Simulation summary

Calculations on Sn3SiO8 (P2/m) with PBEsol yield a calculated band gap of 1.35 eV. Calculations on K2O4W (C2/m) (+0.8% biaxial strain parallel to (001)) with PBE0@PBE yield a calculated band gap of 6.96 eV. Calculations on GaIn3N4 (P3m1) with HSEsol yield a calculated band gap of 0.79 eV. As measured, unstrained N4Si3 (P31c) has an optical gap of 5.6 eV (powder, diffuse reflectance edge). With PBEsol, we obtain for α-N4Si3 (+1% biaxial strain parallel to (0001)) a calculated band gap of 4.35 eV. With PBE, we obtain for half-Heusler BiLuNi (F-43m) ((001) in-plane biaxial strain of -1.5%, no out-of-plane cell relaxation) (remark: doubtful: the gap is so narrow that the bands may be crossed or inverted) a calculated band gap of 0.06 eV. With PBE, we obtain for WVS2Te2 (P3m1) (+4.5% biaxial strain in the (0001) plane, other dimensions held) a calculated band gap of 0.00 eV. With PBEsol, we obtain for AlF6LiMg (P312) a calculated band gap of 7.66 eV. With HSE06@PBE, we obtain for LuNaO2 (I4_1/amd) a calculated band gap of 5.88 eV. With PBEsol, we obtain for GeN8Si4Zr (R3m) ((11-20) in-plane biaxial strain of +2%, no out-of-plane cell relaxation) a calculated band gap of 1.00 eV. Measurements on S2Zr (P-3m1) find a band gap of 1.68 eV (C6, indirect). Calculations on S2Zr (P-3m1) with GW (G₀W₀@PBEsol) yield a calculated band gap of 1.46 eV. As measured, CdSe2Zn (alloy, F-43m) has a band gap of 2.1 eV (experimental value quoted from Adachi's 2009 compilation). With PBE0@PBE, we obtain for CdSe2Zn (P3m1) a calculated band gap of 2.34 eV. Experiment gives unstrained TiO2 (anatase, I41/amd) a band gap of 3.25 eV. Calculations on anatase TiO2 (I41/amd) (-1.5% biaxial strain in the (100) plane) with PBEsol yield a calculated band gap of 2.07 eV. In experiments on unstrained Li3PO4 (Pnma), the optical gap is 8.16 eV (single crystal, 293 K, optical absorption edge at K = 100 cm-1). Calculations on beta-Li3PO4 (Pmn21) (+1.5% biaxial strain in the (100) plane) with HSE06@PBE yield a calculated band gap of 7.57 eV. With SCAN, we obtain for Lu2ScInN4 (I-4m2) a calculated band gap of 0.98 eV. As measured, LaAlO3 (perovskite, R-3c) has a band gap of 5.6 eV. Calculations on LaAlO3 (I4/mcm) with HSEsol yield a calculated band gap of 4.87 eV. When Al3GaO6 (alloy, R-3c) is measured, the band gap is 7.88 eV (film, XPS energy-loss onset). Calculations on Al3GaO6 (R32) with revTPSS yield a calculated band gap of 4.87 eV. With HSE06@PBE, we obtain for Ge2N4Si (I-42d) (-2.4% biaxial strain parallel to (001)) a calculated band gap of 4.26 eV. Calculations on GeO4Si (I-4) (under uniaxial strain of +2% in the [001] direction) with HSE06@PBE yield a calculated band gap of 6.68 eV. Calculations on Cu3Se2 (P4mm) (at the lattice parameters of Cu3Te2) with WC yield a calculated band gap of 0.00 eV. As measured, InP (F-43m) has a band gap of 1.35 eV (sphalerite, at Γ). Calculations on zinc-blende InP with B3PW91 yield a calculated band gap of 1.43 eV. As measured, PbS0.5Se0.5 (alloy, Fm-3m) has a band gap of 0.33 eV (300 K). With r2SCAN, we obtain for Pb2SSe (P4/mmm) a calculated band gap of 0.57 eV. As measured, CdSe4Zn3 (alloy, F-43m) has a band gap of 2.46 eV (film, 15 K, photoluminescence). Calculations on CdSe4Zn3 (Pmm2) (+2.4% biaxial strain parallel to (100)) with HSE06@PBE yield a calculated band gap of 1.49 eV. With PBEsol, we obtain for FeCo3 (Cmmm) (+1.5% uniaxial strain along [001]) a calculated band gap of 0.00 eV. With r2SCAN, we obtain for C3HfNbW (P3m1) a calculated band gap of 0.00 eV.